Q: What does vdW-DF-cx give for Li2IrO3 (lithium iridium oxide) (#12) (+3% strain along the [001] axis, no transverse cell relaxation)?
A: The maximum atom-resolved spin moment is 0.549 μB, the strain energy per atom is 2.329 meV/atom and the uniaxial stress (+ tensile, − compressive) is 1.915 GPa.
Measurements on Li2IrO3 (Fddd) find an ordered moment of 0.47 μB (for Ir, for a moment that rotates on an ellipse, at 5.6 K, by neutron diffraction, on a powder).

Q: What does r2SCAN give for ilmenite-type MnSnO3?
A: The maximum atom-resolved spin moment is 4.530 μB.

Task: estimate the LDA result for Sr2NbRuO6 (I4/m).
Answer: maximum atom-resolved spin moment 0.001 μB

Q: What does PBE+U give for pyrophanite (MnTiO3)?
A: The maximum atom-resolved spin moment is 4.493 μB.
When it is measured, the ordered moment is 4.55 μB (I, for Mn, neutron diffraction).

Q: What does r2SCAN give for Bi2AlFeO6 (bismuth aluminum iron oxide) (#146) (at the lattice parameters of Bi2RuFeO6)?
A: The maximum atom-resolved spin moment is 4.089 μB.

Task: estimate the LDA result for EuPd2As2 (europium palladium arsenide) (#123).
Answer: maximum atom-resolved spin moment 6.669 μB

Task: estimate the PBE result for La2MnSn4 (Cmmm).
Answer: maximum atom-resolved spin moment 3.880 μB

Q: What does r2SCAN give for SrV3O7 (strontium vanadium oxide) (#59)?
A: The maximum atom-resolved spin moment is 1.050 μB.

Task: estimate the PBE+U result for SrNi2Ge2O8 (P-3c1).
Answer: maximum atom-resolved spin moment 2.120 μB

Q: What does PBE0 give for AgCrSe2 (silver chromium selenide) (#160) ((0001) in-plane biaxial strain of +1%, no out-of-plane cell relaxation)?
A: The maximum atom-resolved spin moment is 3.046 μB.
Measurements on unstrained AgCrSe2 (R3m) find an ordered moment of 2.7 μB (for Cr, neutron diffraction).

Q: What does PBE give for RhCoAs (rhodium cobalt arsenide) (#62)?
A: The maximum atom-resolved spin moment is 0.350 μB.

Task: estimate the r2SCAN result for MnNiW2O8 (manganese nickel tungsten oxide) (#12).
Answer: maximum atom-resolved spin moment 4.520 μB

Q: What does r2SCAN give for LuMn4B3O10 (#8)?
A: The maximum atom-resolved spin moment is 4.580 μB.

Q: What does PBEsol give for BiFeO3 (bismuth iron oxide) (#161) (magnetic moments reversed on every other (0001) plane)?
A: The maximum atom-resolved spin moment is 3.618 μB.
In experiments on BiFeO3 (rhombohedrally distorted perovskite, R3c), the ordered moment is 4.11 μB (single crystal, for Fe).

Q: What does LDA give for La4MnOS6 (#186) (remark: not the ground state)?
A: The maximum atom-resolved spin moment is 4.527 μB.

Q: What does rSCAN give for CrSBr (#59) (-1.6% axial strain in the [001] direction)?
A: The maximum atom-resolved spin moment is 2.876 μB.
In the lab, unstrained CrSBr (orthorhombic FeOCl-type, Pmmn) shows an ordered moment of 3.09 μB (for Cr, 1.8 K, neutron powder diffraction).

Task: estimate the PBEsol+U result for MnGeO3 (#161) (at 2.5 gigapascals) (remark: not the ground state).
Answer: maximum atom-resolved spin moment 4.628 μB
When MnGeO3 (orthorhombic, Pbca) at ambient pressure is measured, the ordered moment is 4.37 μB (for Mn, 1.1 K, Mn I site).

Task: estimate the PBE result for MgRuO3 (magnesium ruthenium oxide) (#148) (remark: doubtful).
Answer: maximum atom-resolved spin moment 1.514 μB

Task: estimate the LDA result for sidorenkite (Na3MnCPO7) (+1.6% axial strain in the [010] direction).
Answer: maximum atom-resolved spin moment 4.800 μB

Task: estimate the r2SCAN result for Cs2LiCoF6 (cesium lithium cobalt fluoride) (#166) (+2% (0001) biaxial strain).
Answer: maximum atom-resolved spin moment 3.117 μB

Task: estimate the rev-vdW-DF2 result for WVSe2Te2 (#156) (at the lattice parameters of WMoSe2Te2).
Answer: maximum atom-resolved spin moment 0.793 μB

Task: estimate the PBE+U result for Li2PdCrO4 (lithium palladium chromium oxide) (#12).
Answer: maximum atom-resolved spin moment 2.930 μB

Task: estimate the LDA result for Sr2TiMnO6 (strontium titanium manganese oxide) (#123) (-1% axial strain in the [100] direction) (remark: not the ground state).
Answer: maximum atom-resolved spin moment 2.490 μB, strain energy per atom 1.193 meV/atom and uniaxial stress (+ tensile, − compressive) -3.288 GPa

Q: What does PBEsol give for HfTi2VO8 (hafnium titanium vanadium oxide) (#6)?
A: The maximum atom-resolved spin moment is 0.733 μB.

Task: estimate the r2SCAN result for NaFeTi2F11 (sodium iron titanium fluoride) (#12).
Answer: maximum atom-resolved spin moment 3.790 μB

Q: What does rev-vdW-DF2 give for PbVO3 (P4mm)?
A: The maximum atom-resolved spin moment is 0.890 μB.

Task: estimate the PBE result for CrF3 (chromium fluoride) (#167) (at the lattice parameters of MoF3).
Answer: maximum atom-resolved spin moment 2.692 μB
When unstrained CrF3 (rhombohedral VF3 type, R-3c) is measured, the ordered moment is 3 μB (for Cr, neutron diffraction).

Task: estimate the PBE+D3(BJ) result for TiMo2ReS8 (titanium molybdenum rhenium sulfide) (#156).
Answer: maximum atom-resolved spin moment 0.276 μB

Q: What does r2SCAN give for FeVOF5 (#144)?
A: The maximum atom-resolved spin moment is 4.270 μB.

Task: estimate the PBE result for YbMn2Sb2 (ytterbium manganese antimonide) (#164) (-2% (0001) biaxial strain).
Answer: maximum atom-resolved spin moment 4.116 μB
When unstrained YbMn2Sb2 (P-3m1) is measured, the ordered moment is 3.6 μB (for Mn, give or take 0.1, by neutron diffraction).

Task: estimate the r2SCAN result for CsFeSe2O8 (#150).
Answer: maximum atom-resolved spin moment 4.160 μB

Task: estimate the r2SCAN result for Fe2OF3 (#31) (remark: not the ground state).
Answer: maximum atom-resolved spin moment 4.067 μB